In2SiF6(3 3 1) surface (Fm-3m) by r2SCAN+rVV10 => surface energy 0.19 J m-2
LiCa2ZnN (P4/mmm) by r²SCAN => magnetic moment 0.00 μ_B/atom
Fe3Co4Ni16B6 (F-43m), (111) surface by RPBE => ΔE_H (RPBE) -0.46 eV, OH adsorption energy (RPBE) -0.27 eV, RPBE adsorption energy of H relative to that of OH -0.20 eV
Na2Cu2MgSi2Se6 (C2) by r2SCAN+rVV10 => formation energy -0.79 eV per atom
ordered NaSn0.75Ge0.25P(0001) surface (P3m1) by r2SCAN+rVV10 (remark: may be polar) => surface energy 0.79 J m-2
La4Y2O9(2 0 -1) surface (C2/m), atoms: as cut by r²SCAN => depth of the valence band maximum below the vacuum level in semilocal DFT 6.56 eV, E_vac − E_CBM (semilocal DFT) 2.66 eV
W3Se5S (Cmc2_1) by HSE06+D3 => computed smallest direct gap 1.81 eV, bandgap calculated with spin–orbit coupling (SOC) 1.11 eV, volumetric mass density 9.71 g/cm^3, energy above the convex hull of competing phases 1 meV per atom
MoIrB (P6_3mc) by r²SCAN => magnetic moment 0.00 μ_B/atom
HgSCl (P-3m1) by r2SCAN+rVV10 => computed bandgap 0.80 eV
TiV2Te3 (P6_322) by r2SCAN+D4 => magnetic moment 0.00 μ_B/atom
Na2IrB (Immm) by HSE => computed bandgap 0.00 eV
NiPd4Pt8Al (Amm2), (117) surface by RPBE => ΔE_H (RPBE) -0.48 eV, OH adsorption energy (RPBE) 0.10 eV, RPBE adsorption energy of H relative to that of OH -0.58 eV
Ba26YO26N (P-3m1) by r2SCAN0 => formation energy -2.70 eV per atom
phenacite-type lithium tungstate by PBE0 => cell volume per atom 13.7 Å³/atom; vs observed: volume 13.61 Å³/atom (diffraction)
PbGe24Si11O72 (P2) by r²SCAN => magnetic moment 0.00 μ_B/atom
InAsP6(0001) surface (R3m) by r²SCAN => r2SCAN-calculated energy of nondissociative adsorption of CH4 -0.11 eV
NbW3 (Cmcm) by r²SCAN => formation energy -0.05 eV per atom
Rb2SrTaO3N (Pc) by a calculation of Ce³⁺'s light (r2SCAN+U ΔSCF and a learned potential's force constants) => width per band of the emission doublet of trivalent cerium at room temperature 245 meV
NdCo9Si4(0 0 1) surface (I4/mcm) by r²SCAN => E_vac − EF 3.49 eV
Ni8Al2Si (P4/mmm) by r²SCAN => bulk modulus K 198 GPa
Sc5Ni3(1 0 1) surface (Pnma) by r²SCAN (remark: on (101), C next to Sc, H to Ni and Sc) => dissociative chemisorption energy of CH4 with fragments on neighbouring sites at the r²SCAN level -1.41 eV
Cs2Cd3S4 (Ibam), V_Cd[0], Cd-rich by r2SCAN+rVV10 => formation energy 3.05 eV
SrMgS2 (R-3m) by HSE => computed bandgap 3.57 eV
GaSbO3(0001) surface (R-3) by r²SCAN => IP 5.64 eV
Na3Bi2O6 (C2) by r²SCAN => formation energy -1.37 eV per atom
RbY3Hf2O9 (P21/m) by GGA-PBEsol => shear modulus μ 66 GPa, modulus of elasticity 169 GPa
ScNi4Ge2(1 0 0) surface (P4_2/mnm), no spin by r²SCAN => E_vac − EF 3.55 eV
Tb6PtBr10 (P-1) by r2SCAN+rVV10 => volumetric mass density 6.11 g/cm^3, energy above the convex hull of competing phases -15 meV per atom
CsScS2 (I-42d) by r²SCAN => cell volume per atom 33.8 Å³/atom
Ti4C3Cl (P63/mmc) by r²SCAN => formation energy -1.06 eV per atom
SrBi3 (Pm-3m) by r²SCAN => cell volume per atom 32.2 Å³/atom
La2ScZr4S10 (Cm) by r²SCAN => magnetic moment 0.00 μ_B/atom